Computed values

Nb36RhSi23 in Pmm2
functional: r²SCAN
modulus of elasticity in shear: 120 GPa
Young's modulus: 300 GPa

Sr3AlSb3 in Cmce
functional: DD-RSH-CAM with spin-orbit coupling
calculated DD-RSH-CAM direct–fundamental gap difference E_g,dir − E_g: 0.00 eV

AgCdInSe3 in I-42d
functional: r2SCAN+rVV10
magnetic moment per atom: 0.00 Bohr magnetons per atom

NdZnPO in R-3m
functional: r2SCAN+rVV10
remark: 4f moments left out
magnetic moment per atom: 0.00 Bohr magnetons per atom
expt.: saturation moment per atom = 0.42 μB (trigonal rhombohedral bilayer triangular lattice, single crystal, in a saturating field, magnetization)

Cu8Al15SiO32 in C2/m
functional: r2SCAN+U
ρ: 4.61 g cm⁻³
formation energy ΔE_cp relative to the most competing phases: 57 meV/atom
DOS at E_F: 0.13 per eV per atom

Ti3TaN2 in P21/m, (100) surface
functional: r²SCAN
surface energy: 3.14 J/m^2

DyBiSe3 in R3m
functional: r2SCAN+rVV10
cell volume per atom: 28.4 A^3/atom

(-111) NaPrF4 surface in P1
functional: band alignment in G0W0 (on r2SCAN's bands)
remark: 4f levels left out
ionisation energy of the most stable surface (G₀W₀): 11.52 eV
electron affinity χ of the lowest-energy surface from G_0W_0: -0.20 eV

(103) PbZr2O2 surface in I4/mmm
functional: the study of adsorption in BEEF-vdW (on RPBE's structures)
standard deviation of the hydrogen adsorption energy over the BEEF-vdW ensemble: 0.10 eV

B2 RhGa in Pm-3m
functional: r²SCAN
calculated band gap: 0.00 eV

ScMg2Au3 in P-3m1
functional: r²SCAN
average formation energy E_f for a vacancy set: 0.98 eV

Y3Bi8InTa4O28 in P2/m
functional: r2SCANh
formation energy per atom: -2.34 eV per atom

BiGaO4 in P2/c
functional: r²SCAN
cell volume per atom: 11.5 A^3/atom

BaCu2Al3 in Cmcm, (110) surface
functional: the study of adsorption in HSE06 (starting from r2SCAN+rVV10's structures)
adsorption energy E_ads of H at the HSE06 level: -0.483 eV

(100) Fe10AlB3 surface in Fm-3m
functional: r²SCAN
surface energy: 2.54 J/m^2

FeZn2 in Cmcm
functional: r²SCAN
magnetic moment per atom: 0.85 Bohr magnetons per atom

tetraphosphorus hexasulfide in P2_1/c
functional: r2SCAN+rVV10
cell volume per atom: 23.5 A^3/atom

K2HgGeS4 in I-42m
functional: r2SCAN+rVV10
B_0: 31 GPa

(101) MgIr3 surface in Imm2
functional: r²SCAN
surface energy: 2.13 J/m^2

rock-salt strontium monoxide in Fm-3m, hydrogen interstitial
functional: derived from the study of a defect (r2SCAN, against HSE06's band edges), and from the study of self-trapping (r2SCAN, with the carrier's self-interaction removed)
energy cost of replacing a hole with a proton: -0.92 eV

YCu4Ag in F-43m
functional: r²SCAN
formation energy per atom: -0.22 eV per atom

body-centered cubic rhenium
functional: r²SCAN
ρ: 20.84 g cm⁻³
cohesive energy per atom: 7.27 eV per atom
DOS at E_F: 0.925 per eV per atom
expt.: Re (hexagonal close-packed, P63/mmc): density = 21.04 g/cm³, cohesive energy = 791 kJ/mol (enthalpy of sublimation)

beta-PdZn in P4/mmm
functional: r²SCAN
average formation energy E_f for a vacancy set: 1.03 eV

(103) Ti6ON2 surface in Pnnm
functional: r²SCAN
E_vac − E_F: 3.08 eV

ordered ZnTe0.5Se0.5 in R3m
functional: r²SCAN
modulus of elasticity in shear: 27 GPa
Young's modulus: 70 GPa

ZnS2O6F2 in R-3
functional: HSE06
calculated band gap: 7.32 eV

(100) Ti5VRh6 surface in Immm
functional: LDA
E_vac − E_F: 4.64 eV

Na2MnO3 in C2/m
functional: HSE06
calculated band gap: 3.90 eV

ordered CdSe0.2S0.8 in R3m
functional: HSE06
valence band complexity factor N_v*K* from HSE06: 1.7
smallest principal hole effective mass (HSE06): 0.42 m₀
min[E_VB1(k) − E_VB2(k)] for the top two valence bands near the VBM (HSE06): 0.20 eV
assured hole complexity factor calculated with the HSE06 hybrid functional: 1.7
assured m*_DOS,h (HSE06): 0.90 m₀

Mg15BeGe8Si8N32 in P1
functional: r2SCANh
calculated band gap: 4.01 eV

Ca4Nb2O9 in P2_1/c
functional: r²SCAN
modulus of elasticity in shear: 71 GPa
Young's modulus: 181 GPa

(210) NbPtGe surface in Pnma
functional: RPBE
E_ads(C) from RPBE: 2.41 eV